crystal; space group; system; measured; functional; theoretical VBM–CBM gap [eV]
Ba2Bi2O5; P21/c; -; -; LAK; 2.58
C40 NbSi2; #181; -; band gap = 0 eV (a metal, no gap); revTPSS; 0.00
ScBrCl2; #1; -; -; GW (G0W0 from HSE06); 6.35
Pt3Rh; P-6m2; on the lattice of Pt3Au; -; HSEsol; 0.00
NbTa2K3O9; #65; -; -; HSE06; 3.29
WCa2SeO8; #82; -; -; revTPSS; 4.33
BN; #160; -; BN (phase not stated): band gap = 6.4 eV (300 K, indirect); PBE0+SOC; 7.34
BeCd4Te5; #160; uniaxially strained by +2% along [0001]; -; HSE06; 1.62
Pb2ZnSe3; Cc; -; -; HSE06; 1.35
ZnMg2O3; #187; ε_biax = +1% in the (0001) plane; -; M06; 4.33
Mo3TiSe2Te6; #156; uniaxially strained by -2% along [1-100]; -; r²SCAN+rVV10; 0.00
Cd2SiO4; P-3m1; on the lattice of Zn2SiO4; -; DD-r²SCANH; 5.48
ordered RhCd0.5Hg1.5; #65; uniaxially strained by +3% along [010]; -; SOGGA11; 0.00
SnMgO3; #63; -; SnMgO3 (phase not stated): optical gap = 3.38 eV (film, direct allowed, spray-deposited from 1:1 Mg:Sn solution, annealed at 500 C, Tauc plot); HSE06; 3.85
RhAsSe; #198; -; -; LDA; 0.80
Pd2SrP2; #139; -; band gap = 0 eV (ThCr2Si2 type, a metal, no gap); HISS; 0.00
Ga2NSb; #26; uniaxially strained by -2.4% along [100]; -; HISS; 0.00
γ-FeSi2; -; +1% (111) biaxial strain, out-of-plane dimension fixed; unstrained FeSi2 (β, orthorhombic, Cmce): band gap = 0.87 eV (298 K, direct); HSE06; 0.00
Sr5Al; R32; -; -; LDA; 0.00
GeSi2; #164; pressurized to 0.5 GPa; -; GLLB-SC; 0.93
Mg2Cd2S3Se; #25; -; -; DD-PBE0; 3.17
Li2CsP; #166; constrained to the CsLi2As lattice; -; r²SCANh; 1.51
Sr4GeSI2; #10; -; -; PBE0; 1.29
ordered BaS0.5Se0.5; #160; -; -; r²SCAN; 2.49
In3AlAs3N; R3m; -; -; r²SCAN; 0.00
MgCdSTe; R3m; -1% biaxial strain in the (0001) plane; -; HSE06; 1.52
Be2CdZn2S5; R3m; +3% biaxial strain in the (11-20) plane; -; M06-SX; 2.96
V2CN; #38; -; -; HSE06; 0.00
MgZnGaAl2; I4mm; -; -; PBEsol+D3; 0.00
VCdCu2S2Se2; #42; constrained to the Cu2CdSnS2Se2 lattice; -; MS-PBEl; 0.00
ThTeF2; #59; -; -; HSE06; 2.07
Fe2CrCSn; #123; uniaxially strained by -3% along [001]; -; PBEsol; 0.00